DFT results

Crystal	Symmetry	Theory	Atomic volume [Å^3/atom]	experimental value
InB3O6	Ibam, no. 72	r2SCAN meta-GGA	9.2	-
Cs2SiP2	Ibam, no. 72	r2SCAN meta-GGA	33.4	volume 32.66 Å³/atom (diffraction)
PbLa3I3 (lead lanthanum iodide)	I4132, no. 214	r2SCAN meta-GGA	39.8	volume 37.55 Å³/atom (293 K, diffraction)
CuBi3	R-3m	r²SCAN+rVV10	27.0	-